First-principles data

crystal	symmetry	system	method	result	experiment
RbO3Cl	No. 160	-	PBEsol	elastic constant C33 15.08 GPa; elastic constant C44 11.31 GPa; Poisson's ratio ν_H in the Hill approximation 0.253; polycrystalline longitudinal sound velocity 3.030 km s⁻¹; polycrystalline shear wave velocity 1.743 km s⁻¹; θ_D from elastic constants 223.0 K	-
hcp Mg	-	pressure: 2 GPa	PBEsol	elastic constant C33 83.80 GPa; elastic constant C44 21.76 GPa; Poisson's ratio ν_H in the Hill approximation 0.283; polycrystalline longitudinal sound velocity 6.387 km s⁻¹; polycrystalline shear wave velocity 3.513 km s⁻¹; θ_D from elastic constants 419.6 K	Mg (P63/mmc) at ambient pressure: C44 = 16.4 GPa (experimental value quoted from the AIP Handbook), longitudinal speed of sound = 5823 m/s (293 K), transverse speed of sound = 3163 m/s (293 K), Debye temperature = 320 K (calorimetric, from Cv measurements); Mg (hcp, P63/mmc) at ambient pressure: Poisson's ratio = 0.29 (polycrystal); Mg (hexagonal, P63/mmc) at ambient pressure: C33 = 61.55 GPa (single crystal, 298 K)
MgGeN2	No. 156	-	r2SCAN	elastic constant C33 293.2 GPa; elastic constant C44 60.76 GPa; Poisson's ratio ν_H in the Hill approximation 0.274; polycrystalline longitudinal sound velocity 7.676 km s⁻¹; polycrystalline shear wave velocity 4.285 km s⁻¹; θ_D from elastic constants 620.5 K	-
Hf2ZrC2N	No. 164	-	PBEsol	elastic constant C33 488.4 GPa; elastic constant C44 200.4 GPa; Drude plasma energy ħω_p averaged over directions 5.283 eV; ħω_p,ab 5.757 eV; c-axis unscreened plasma energy 4.175 eV; orientationally averaged ρλ figure of merit 15.69 10⁻¹⁶ Ω m²	-
intermetallic Li3In2	No. 166	-	PBEsol	elastic constant C33 82.21 GPa; elastic constant C44 20.31 GPa; Poisson's ratio ν_H in the Hill approximation 0.215; polycrystalline longitudinal sound velocity 3.834 km s⁻¹; polycrystalline shear wave velocity 2.309 km s⁻¹; θ_D from elastic constants 288.0 K	-
Ga3P2Sb	I-4m2	-	PBEsol	elastic constant C33 111.4 GPa; elastic constant C44 51.12 GPa; Poisson's ratio ν_H in the Hill approximation 0.249; Vickers hardness (empirical model) 6.432 GPa; polycrystalline longitudinal sound velocity 5.158 km s⁻¹; polycrystalline shear wave velocity 2.981 km s⁻¹	-
W7Ta	P-4m2	-	PBEsol	elastic constant C33 588.1 GPa; elastic constant C44 91.08 GPa; Poisson's ratio ν_H in the Hill approximation 0.311; polycrystalline longitudinal sound velocity 5.040 km s⁻¹; polycrystalline shear wave velocity 2.642 km s⁻¹; θ_D from elastic constants 348.0 K	-
B2NP	No. 115	+1.5% strain applied along the [001] axis	PBEsol	elastic constant C33 502.4 GPa; elastic constant C44 240.1 GPa; elastic strain energy 2.708 meV per atom; uniaxial stress (tension positive) 6.836 GPa; Poisson's ratio ν_H in the Hill approximation 0.141; polycrystalline longitudinal sound velocity 12.60 km s⁻¹	-
barium magnesium phosphide (BaMg2P2)	No. 164	-	PBEsol	elastic constant C33 104.9 GPa; elastic constant C44 46.09 GPa; Poisson's ratio ν_H in the Hill approximation 0.210; polycrystalline longitudinal sound velocity 5.659 km s⁻¹; polycrystalline shear wave velocity 3.428 km s⁻¹; θ_D from elastic constants 388.4 K	-
tantalum hafnium carbide (Ta2HfC3)	No. 139	-	PBEsol	elastic constant C33 704.4 GPa; elastic constant C44 190.0 GPa; Drude plasma energy ħω_p averaged over directions 6.783 eV; ħω_p,ab 6.660 eV; c-axis unscreened plasma energy 7.022 eV; orientationally averaged ρλ figure of merit 9.142 10⁻¹⁶ Ω m²	-
Pb2CdSTe2	P-3m1	-	PBEsol	elastic constant C33 71.04 GPa; elastic constant C44 25.30 GPa; Poisson's ratio ν_H in the Hill approximation 0.324; polycrystalline longitudinal sound velocity 3.220 km s⁻¹; polycrystalline shear wave velocity 1.641 km s⁻¹; θ_D from elastic constants 179.2 K	-
KNaTe	P4/nmm	-	PBEsol	elastic constant C33 29.60 GPa; elastic constant C44 9.33 GPa; Poisson's ratio ν_H in the Hill approximation 0.269; polycrystalline longitudinal sound velocity 3.177 km s⁻¹; polycrystalline shear wave velocity 1.787 km s⁻¹; θ_D from elastic constants 182.3 K	-
BeSO4	No. 82	(001) in-plane biaxial strain of -2%	PBEsol	elastic constant C33 104.3 GPa; elastic constant C44 37.68 GPa; elastic strain energy 1.741 meV per atom; mean in-plane stress σ_∥ (positive = tensile) -0.942 GPa; Poisson's ratio ν_H in the Hill approximation 0.130; polycrystalline longitudinal sound velocity 5.679 km s⁻¹	-
zinc aluminum indium selenide (ZnAlInSe4)	No. 82	-	PBEsol	elastic constant C33 55.99 GPa; elastic constant C44 27.08 GPa; maximum zone-centre vibrational frequency of the computational cell 359.4 cm^-1; excess enthalpy over a mechanical mixture of I-4 ZnIn2Se4 and I-4 ZnAl2Se4 0.723 meV per atom; Poisson's ratio ν_H in the Hill approximation 0.267; polycrystalline longitudinal sound velocity 3.681 km s⁻¹	-
chalcopyrite CuGaS2	No. 122	-	PBEsol	elastic constant C33 119.4 GPa; elastic constant C44 52.41 GPa; Poisson's ratio ν_H in the Hill approximation 0.310; polycrystalline longitudinal sound velocity 5.554 km s⁻¹; polycrystalline shear wave velocity 2.911 km s⁻¹; θ_D from elastic constants 368.0 K	Debye temperature = 356 K (single crystal)
indium aluminum nitride (InAlN2)	No. 156	(0001) in-plane biaxial strain of -0.8%	PBEsol	elastic constant C33 348.9 GPa; elastic constant C44 60.39 GPa; elastic strain energy 1.699 meV per atom; mean in-plane stress σ_∥ (positive = tensile) -2.605 GPa; Poisson's ratio ν_H in the Hill approximation 0.304; polycrystalline longitudinal sound velocity 6.997 km s⁻¹	-
wurtzite CdTe	No. 186	-	PBEsol	elastic constant C33 71.27 GPa; elastic constant C44 11.81 GPa; Poisson's ratio ν_H in the Hill approximation 0.351; polycrystalline longitudinal sound velocity 3.215 km s⁻¹; polycrystalline shear wave velocity 1.540 km s⁻¹; θ_D from elastic constants 158.8 K	CdTe (F-43m): Poisson's ratio = 0.4; CdTe (zinc blende, F-43m): Debye temperature = 163 K (from elastic constants); CdTe (zincblende, F-43m): longitudinal speed of sound = 3.35 km/s, transverse speed of sound = 1.7 km/s (300 K)
intermetallic TaAl5	No. 182	-	PBEsol	elastic constant C33 221.5 GPa; elastic constant C44 79.85 GPa; Poisson's ratio ν_H in the Hill approximation 0.254; polycrystalline longitudinal sound velocity 6.134 km s⁻¹; polycrystalline shear wave velocity 3.523 km s⁻¹; θ_D from elastic constants 462.5 K	-
indium aluminum oxide (InAlO3)	No. 160	-	PBEsol	elastic constant C33 322.9 GPa; elastic constant C44 104.8 GPa; Poisson's ratio ν_H in the Hill approximation 0.305; polycrystalline longitudinal sound velocity 7.380 km s⁻¹; polycrystalline shear wave velocity 3.910 km s⁻¹; θ_D from elastic constants 587.1 K	-
TiTa3Al2C2	P3m1	-	r2SCAN	elastic constant C33 336.1 GPa; elastic constant C44 153.4 GPa; Poisson's ratio ν_H in the Hill approximation 0.222; polycrystalline longitudinal sound velocity 6.136 km s⁻¹; polycrystalline shear wave velocity 3.667 km s⁻¹; θ_D from elastic constants 499.7 K	-
HfSiC2	P3m1	-	PBEsol	elastic constant C33 237.8 GPa; elastic constant C44 45.23 GPa; Poisson's ratio ν_H in the Hill approximation 0.338; polycrystalline longitudinal sound velocity 5.888 km s⁻¹; polycrystalline shear wave velocity 2.911 km s⁻¹; θ_D from elastic constants 414.2 K	-
CaAl2Si2-type BaMg2As2	-	-	PBEsol	elastic constant C33 91.54 GPa; elastic constant C44 40.63 GPa; Poisson's ratio ν_H in the Hill approximation 0.212; polycrystalline longitudinal sound velocity 4.763 km s⁻¹; polycrystalline shear wave velocity 2.880 km s⁻¹; θ_D from elastic constants 318.2 K	-
scandium indium yttrium nitride (ScInYN3)	No. 156	-	PBEsol	elastic constant C33 344.2 GPa; elastic constant C44 88.24 GPa; Poisson's ratio ν_H in the Hill approximation 0.261; polycrystalline longitudinal sound velocity 7.145 km s⁻¹; polycrystalline shear wave velocity 4.062 km s⁻¹; θ_D from elastic constants 577.3 K	-
Cd3Se2Te	No. 164	-	PBEsol	elastic constant C33 98.52 GPa; elastic constant C44 34.22 GPa; Poisson's ratio ν_H in the Hill approximation 0.316; polycrystalline longitudinal sound velocity 3.769 km s⁻¹; polycrystalline shear wave velocity 1.954 km s⁻¹; θ_D from elastic constants 226.1 K	-
GaBNP	P3m1	+3.6% biaxial strain in the (0001) plane	PBEsol	elastic constant C33 389.4 GPa; elastic constant C44 81.50 GPa; elastic strain energy 35.93 meV per atom; mean in-plane stress σ_∥ (positive = tensile) 12.89 GPa; Poisson's ratio ν_H in the Hill approximation 0.170; polycrystalline longitudinal sound velocity 8.055 km s⁻¹	-
gallium nitride (GaN)	-	(0001) in-plane biaxial strain of -3%	PBEsol	elastic constant C33 450.9 GPa; elastic constant C44 84.99 GPa; elastic strain energy 30.95 meV per atom; Poisson's ratio ν_H in the Hill approximation 0.296; polycrystalline longitudinal sound velocity 7.623 km s⁻¹; polycrystalline shear wave velocity 4.107 km s⁻¹	unstrained GaN (P63mc): C33 = 398 GPa (single crystal, 300 K), longitudinal speed of sound = 7.8 km/s (from the single-crystal elastic constants), transverse speed of sound = 4.44 km/s (from the single-crystal elastic constants); unstrained GaN (wurtzite, P63mc): C44 = 105 GPa (single crystal, bulk), Poisson's ratio = 0.23
CaNi2Ge2	I4/mmm	-	PBEsol	elastic constant C33 152.6 GPa; elastic constant C44 46.02 GPa; Poisson's ratio ν_H in the Hill approximation 0.311; polycrystalline longitudinal sound velocity 4.994 km s⁻¹; polycrystalline shear wave velocity 2.615 km s⁻¹; θ_D from elastic constants 344.9 K	-
Al2PSb	No. 156	-	PBEsol	elastic constant C33 136.7 GPa; elastic constant C44 27.00 GPa; Poisson's ratio ν_H in the Hill approximation 0.279; Vickers hardness (empirical model) 5.124 GPa; polycrystalline longitudinal sound velocity 5.632 km s⁻¹; polycrystalline shear wave velocity 3.119 km s⁻¹	-
tetragonal PtS	-	pressure: 7.5 GPa	PBEsol	elastic constant C33 389.4 GPa; elastic constant C44 22.18 GPa; Poisson's ratio ν_H in the Hill approximation 0.427; polycrystalline longitudinal sound velocity 4.506 km s⁻¹; polycrystalline shear wave velocity 1.608 km s⁻¹; θ_D from elastic constants 209.9 K	-
scandium gallium aluminum nitride (ScGaAl2N4)	No. 160	-	PBEsol	elastic constant C33 546.0 GPa; elastic constant C44 135.7 GPa; Poisson's ratio ν_H in the Hill approximation 0.225; polycrystalline longitudinal sound velocity 9.511 km s⁻¹; polycrystalline shear wave velocity 5.665 km s⁻¹; θ_D from elastic constants 888.2 K	-
wurtzite ZnS	P63mc	+1% uniaxial strain along [0001]	PBEsol	elastic constant C33 150.2 GPa; elastic constant C44 28.28 GPa; elastic strain energy 0.534 meV per atom; uniaxial stress (tension positive) 1.246 GPa; Poisson's ratio ν_H in the Hill approximation 0.308; polycrystalline longitudinal sound velocity 5.414 km s⁻¹	unstrained ZnS (P63mc): C33 = 140.8 GPa, C44 = 28.6 GPa, Poisson's ratio = 0.31 (single crystal); unstrained ZnS (sphalerite, F-43m): longitudinal speed of sound = 5.38 km/s (isotropic polycrystal average)
Zn2STe	No. 156	-	PBEsol	elastic constant C33 121.2 GPa; elastic constant C44 21.71 GPa; Poisson's ratio ν_H in the Hill approximation 0.308; polycrystalline longitudinal sound velocity 4.323 km s⁻¹; polycrystalline shear wave velocity 2.278 km s⁻¹; θ_D from elastic constants 265.0 K	-